First-principles data

compound	symmetry	system	functional	atomic volume [Å3/atom]	experiment
bcc iron	Im-3m, #229	-3.6% uniaxial strain along [001]	EAM (force field)	11.7	unstrained Fe (Im-3m): volume = 11.78 Å³/atom (diffraction)
tetragonal SiAl7	P4/mmm, #123	-	PET-OMat-S (machine-learned potential)	16.2	-